Sc4GeS3 (space group I4/mmm) by r²SCAN => total magnetic moment per atom 0.0 μ_B/atom
γ′-GaSe by HSE06+D3 => total magnetic moment per atom 0.0 μ_B/atom
Cs₂BaIr (space group Cmcm) by optB86b-vdW => total magnetic moment per atom 0.0 μ_B/atom
Na₂Cu₄TiWTe₈ (space group I4̄m2) by r²SCAN => total magnetic moment per atom 0.0 μ_B/atom
LiVO₃ (space group R3c) by r²SCAN => total magnetic moment per atom 0.0 μ_B/atom
AgVTeO₆ (space group Cc) by r2SCAN+U => total magnetic moment per atom 0.0 μ_B/atom
Sc₄TaN₅ (space group I4/m) by r²SCAN => total magnetic moment per atom 0.0 μ_B/atom
TaNbO₅ (space group Cc) by r²SCAN => total magnetic moment per atom 0.0 μ_B/atom
FeNi₉ (space group P4/m) by r²SCAN => total magnetic moment per atom 0.9 μ_B/atom; vs expt.: Fe0.1Ni0.9 (alloy, Fm-3m): saturation moment per atom 0.81 μB (magnetisation)
Ba4Hf3TaO12 (space group Im-3m) by r²SCAN => total magnetic moment per atom 0.0 μ_B/atom
BiScO₃ (space group Pna2₁) by r²SCAN => total magnetic moment per atom 0.0 μ_B/atom
CsHgSbTe₃ (space group Pmn2₁) by r²SCAN => total magnetic moment per atom 0.0 μ_B/atom